{"compound": "IrCo2Ni", "space_group": "Pmm2", "method": "DFT-PBE", "net magnetic moment μ [Bohr magnetons per atom]": 1.1}
{"compound": "ordered Cd0.25Zn0.75S0.75Se0.25", "space_group": "R3m", "system": "-1.5% [0001] uniaxial strain", "method": "GW (G₀W₀@PBE)", "calculated min. direct gap [eV]": 2.377}
{"compound": "TaCoSi2", "space_group": "Pmmm", "method": "DFT-PBE", "remark": "doubtful: it relaxed to a cell whose proportions differ from the given one's by over 8%", "formation enthalpy [eV atom⁻¹]": -0.2}
{"compound": "rutile SnO2", "space_group": "P42/mnm", "system": "-1% biaxial strain in the (001) plane", "method": "PBE+D3", "volume per atom [Å³ per atom]": 12, "observed": "unstrained SnO2 (P42/mnm): volume = 11.92 Å³/atom (diffraction)"}
{"compound": "SrAl2Ga2", "space_group": "P-3m1", "method": "DFT-PBE", "electronic density of states near the Fermi level (within about 0.2 eV) [states/eV per atom]": 0.414, "orientationally averaged unscreened plasma frequency [eV]": 4.588, "ωp (basal plane) [eV]": 5.061, "orientation-averaged ρλ product [10⁻¹⁶ Ω m²]": 17.03, "bulk resistivity × MFP, basal plane [10⁻¹⁶ Ω m²]": 14.06}
{"compound": "Bi2FeAlO6", "space_group": "R3", "system": "biaxially strained by +1% in the (0001) plane", "method": "DFT-PBEsol", "remark": "not the ground state", "out-of-plane strain ε⊥ for the (0001) orientation [%]": -0.673}
{"compound": "CdZnSnO4", "space_group": "Imma", "method": "DFT-r2SCAN", "calculated band gap [eV]": 0.8}
{"compound": "AgCr11O17", "space_group": "R3m", "method": "PBE+U", "formation enthalpy [eV atom⁻¹]": -2.0}
{"compound": "NaTl-type LiCd", "space_group": "Fd-3m", "method": "DFT (LDA)", "remark": "without LO-TO splitting", "maximum zone-center phonon frequency (no LO-TO splitting) [1/cm]": 374}
{"compound": "RhCo", "space_group": "Pm-3m", "method": "DFT-PBEsol", "remark": "doubtful", "formation enthalpy [eV atom⁻¹]": 0.2}
{"compound": "CrTiHfN3", "space_group": "P3m1", "system": "biaxially strained by -1% in the (0001) plane", "method": "DFT-PBE", "lattice parameter a [Å]": 3.062, "cell length c [Å]": 7.338, "density ρ [g/cm3]": 8.929, "nearest-neighbor distance averaged over all atoms [Å]": 2.126, "distance from titanium to the closest atom in its first coordination shell [Å]": 2.139, "largest Ti–ligand distance in the first coordination shell [Å]": 2.160}
{"compound": "LaH2F", "space_group": "P6/mmm", "system": "-2% uniaxial strain along [11-20]", "method": "MS2", "volume per atom [Å³ per atom]": 17}